DFT (r2SCAN) predicts that Sr substituting for La (site 2 of 2) in La2YScO6 (Pm) (1 in 8) (remark: doubtful: the cell isn't fully relaxed) has a net spin magnetisation per cell of 1 μB and a max. atomic spin moment m_s of 0.146 μB.

HISS+SOC predicts that Hf1 N5 Ti5 (C2/m) has a near-Fermi-level density of states (DOS, window half-width ≈ 0.4 eV) of 0.306 states/eV per atom.

HSE06+D3 predicts that a sheet of In1 Si1 Te3 (C2/m) (1-layer slab) has an ionization potential (IP) of 5.68 eV.

BEEF-vdW gives a (001)-oriented surface of La2 N4 W1 (Fddd) (6.6 Å thick film) a calculated energy gap of 1.38 eV.

DFT (r2SCAN) gives a (0001)-oriented surface of Fe4 Mn1 (R-3m) (8.0 Å thick film) a surface energy per unit area of 2.84 J/m^2.

mBEEF predicts that C1 Ge1 Si8 (R3m) has a near-Fermi-level density of states (DOS, window half-width ≈ 0.2 eV) of 0.034 states/eV per atom.

DFT (r2SCAN) predicts that Au3 Mn1 (I4/mmm) has a formation energy per atom of -0.23 eV/atom.

DFT-PBEsol gives a neutral v_{Zn} center (site 1 of 2) in ordered Ba₀.₅Sr₁.₅Zn (C2/m) (calculated in a cell of 36 atoms) a near-Fermi-level density of states (DOS, window half-width ≈ 0.4 eV) of 1.246 states/eV per atom.

r2SCAN+D3(BJ)-ATM gives Ba1 Ge1 Mg1 (P2₁3) a cell volume per atom of 31.4 A^3/atom. In experiments on Ba1 Ge1 Mg1 (P4/nmm), the volume is 28.42 Å³/atom (diffraction).

r2SCAN-L predicts that a Cd_{Au} center in Au3 Hf3 Ir2 (P-62m) (on 1 of 9 sublattice sites) (remark: doubtful: it includes the strain energy of another functional's geometry) has a substitution energy E_sub of 0.39 eV.

DFT (r2SCAN) gives a neutral Cu_{Ir} center in Cu7 Ir1 (Fm-3m) (calculated in a cell of 32 atoms) a mean outward relaxation of the nearest neighbours around the defect of -0.025 Å and a maximum host-atom displacement Δr_max of 0.025 Å.

DFT (LDA) gives a neutral v_{Mg} center in La1 Mg1 Sn1 (P6₃/mmc) (calculated in a cell of 36 atoms) a near-Fermi-level density of states (DOS, window half-width ≈ 0.4 eV) of 0.507 states/eV per atom.

hybrid DFT (HSE06) gives B1 C1 Mg4 (P3m1) a cell volume per atom of 14.8 A^3/atom.

r2SCAN+rVV10 predicts that a (11-20)-oriented surface of Au1 Co1 O2 (R-3m) (10.0 Å thick film) has a max. atomic spin moment m_s of 2.633 μB.

DFT (r2SCAN) predicts that the (100) surface of PdZrAs2 (P4/nmm) (3.9 Å film) (remark: doubtful) has a near-Fermi-level density of states (DOS, window half-width ≈ 0.2 eV) of 0.347 states/eV per atom.

r2SCAN+D3(BJ)+SOC predicts that 1T-VBr₂ (remark: not the ground state) has a max. atomic spin moment m_s of 2.687 μB and a largest orbital moment magnitude on any atom of 0.008 μB.

DFT (r2SCAN) predicts that a (110)-oriented surface of Rh1 Ru1 Ti1 Zn1 (F-43m) (4.3 Å thick film) has an average nearest-neighbor distance of 2.449 Å, a film thickness measured between the outermost atomic centers of 2.485 Å and a shortest interatomic distance d_min of 2.383 Å.

DFT (r2SCAN) gives Sb3 Te2 (R-3m) a cell volume per atom of 32.4 A^3/atom.

PET-OMat-S (machine-learned potential) gives a neutral La vacancy (site 3 of 3) in Ca3La5Se8 (R-3m) (32-atom cell, from the pure elements) an E_form of 1.53 eV.

DFT (r2SCAN) predicts that AgCu (R-3m) has a near-Fermi-level density of states (DOS, window half-width ≈ 0.2 eV) of 0.272 states/eV per atom and an average Fermi velocity of 12.84 10⁵ m/s.

r2SCAN+D3(BJ) gives a sheet of W2Mo3S6Se4 (Cm) (2 layers) a directional harmonic mean hole mass ⟨1/m_h*⟩⁻¹ of 1.135 m_e.

MVS predicts that a Sn_{Cr} center (site 1 of 2) in Ca1 Cr2 Hf1 O6 (R3) (on 1 of 8 sublattice sites) has a calculated width of the largest electronic gap close to E_F of 1.793 eV and a calculated HOMO-LUMO energy gap ΔE_HL of 0.000 eV.

hybrid DFT (HSE06) gives a neutral v_{Al} center (next to 9 Al, 2 La and 1 Rh) in Al11 La1 Rh1 (P-1) (26-atom host supercell, chemical potentials taken from the elemental phases) (remark: doubtful: it includes the strain energy of another functional's geometry) an E_form of 0.60 eV.

PET-OMat-S (machine-learned potential) predicts that Al1 Cu2 Ni3 (P-3m1) has a Hill shear modulus of 72.11 GPa, a Young's modulus (Voigt–Reuss–Hill average) of 189.3 GPa, an elastic stiffness constant C11 of 293.4 GPa, an elastic stiffness constant C12 of 120.2 GPa, an elastic stiffness constant C13 of 95.52 GPa and an elastic stiffness constant C33 of 306.5 GPa.

hybrid DFT (HSE06) predicts that Pb3SSeTe (C2/m) has a calculated energy gap of 0.75 eV.

hybrid DFT (HSE06) gives Zn2SiSe4 (I-42d) a formation energy per atom of -0.59 eV/atom.

optB88-vdW gives Hf substituting for Zr in ZrVB4 (P6/mmm) (1 in 4) a near-Fermi-level density of states (DOS, window half-width ≈ 0.4 eV) of 0.347 states/eV per atom.

MACE-MPA-0+D3(BJ) (machine-learned potential) gives Bi substituting for Sb (site 3 of 3) in In2Al4As3Sb3 (P3m1) (1 in 12) a substitution energy E_sub of 0.52 eV.

DFT-PBEsol predicts that Pt5 W1 (R32) has a lowest zone-centre optic mode frequency (negative when imaginary) of 76.66 cm-1.

hybrid DFT (HSE06) gives a (11-20) film of C1 F2 Y2 (slab thickness of about 7 Å, indexed in the ordered cell, Y atoms nearest the surface replaced with Sc) a CBM depth below vacuum of 1.72 eV.

hybrid DFT (HSE06) predicts that a (101)-oriented surface of O4 Si1 Zn2 (I-42m) (4.0 Å thick film) has an ionization potential (IP) of 7.96 eV.

DFT-PBEsol gives a neutral v_{Ta} center in Mg1 Pd9 Ta2 (P4/mmm) (calculated in a cell of 24 atoms) a near-Fermi-level density of states (DOS, window half-width ≈ 0.4 eV) of 0.655 states/eV per atom.